First-principles data

formula	symmetry	case	functional	remark	result	observed
HfTaNbC3	Imm2, no. 44	-	HSE06 hybrid DFT	-	energy of formation -0.9 eV per atom	-
InGa2AsSb2	P3m1, no. 156	(10-10) in-plane biaxial strain of -3%	MACE-MPA-0 (machine-learned potential)	without LO-TO splitting	top optical phonon 220 cm⁻¹	-
Na2TeBr4I2	I4/m, no. 87	-	r2SCAN meta-GGA	doubtful	hole mass (harmonic mean over directions) 0.290 m_e	-
Ti2AgAl3	P3m1	-	MS-PBEl	-	calculated band gap 0.0 eV	-
LaMnGe	P4/nmm, no. 129	-	HSE06 hybrid DFT	doubtful	energy of formation -0.7 eV per atom	-
Be2Mg2Se3Te	R3m, no. 160	-	N12	-	elastic constant C44 -14.88 GPa	-
Sr2AuBi	Fm-3m	-	PBE0	-	calculated band gap 1.1 eV	-
BaScAgS2Te	Cmcm	-	SevenNet-0 (machine-learned potential)	-	highest zone-centre vibration of the computed cell 243.4 cm⁻¹	-
Ca2LaAlN	P4/mmm	-	HISS	-	calculated band gap 0.0 eV	-
Sb2AsS2	C2/m, no. 12	-	HSE06+D3(BJ)	-	volume 22 Å³ per atom	volume = 24.04 Å³/atom (diffraction)
Sr3Zn3Bi2AsH3	R3	-	MGGAC	doubtful	mean electron mass 0.15 electron masses	-
TiAu4	I4/m, no. 87	under uniaxial strain of -0.75% in the [100] direction	r2SCAN meta-GGA	-	density of states within about 0.2 eV of the Fermi level 0.647 states/eV per atom; energy relative to the unstrained cell 0.263 meV/atom; uniaxial stress, positive in tension -0.608 GPa	-